DFT (r2SCAN) predicts that B20 NiSi (P213) has a V/N of 11.1 Å^3/atom. Experiment gives NiSi (Pnma) a volume of 12.10 Å³/atom (diffraction).